According to revTPSS, K2AgVS4 (Fddd) has an energy of formation of -0.94 eV per atom.
At the PBE+D3 level, BeBr2 (Ibam) shows an energy of formation of -0.96 eV per atom. Experiment gives it a formation enthalpy of -353.7 kJ/mol (298 K).
At the PBEsol level, tetragonal U$_3$Si shows an energy of formation of -0.24 eV per atom. When U3Si (I4/mcm) is measured, the formation enthalpy is -105 kJ/mol (at 298 K, by calorimetry).
According to vdW-DF2, magnetite (Fe$_3$O$_4$) has an energy of formation of -1.56 eV per atom. In experiments on it, the formation enthalpy is -1118 kJ/mol (magnetite, 298 K).
According to revPBE, β-Ti3Au (Pm-3n) has an energy of formation of -0.35 eV per atom.
At the PBE+D3 level, defect chalcopyrite HgGa2Se4 (I-4) shows an energy of formation of -0.49 eV per atom.
According to r2SCAN+D4, 1T-CrTe$_2$ has an energy of formation of -0.39 eV per atom.
According to HSE06, corrected for spin-orbit coupling, double perovskite Ba$_2$NiWO$_6$ has an energy of formation of -2.50 eV per atom.
At the BEEF-vdW level, delafossite CoPdO$_2$ shows an energy of formation of -0.82 eV per atom.
At the r2SCAN level, Cu3PS4 (Pmn21) shows an energy of formation of -0.37 eV per atom.
According to PBE0, Li4GeS4 (Pnma) has an energy of formation of -1.18 eV per atom.
At the BEEF-vdW level, CrB-type YSi (Cmcm) shows an energy of formation of -0.84 eV per atom. In the lab, it shows a formation enthalpy of -135 kJ/mol (298 K).